PBEsol predicts that PbS2O5 (P21/c) has a direction-averaged hole mass mh (harmonic mean) of 1.528 m_e.
LDA predicts that rutile GeO2 (P42/mnm) has a calculated minimum vertical band gap of 1.551 eV. As measured, it has a band gap of 4.68 eV (rutile, 10 K, optical absorption).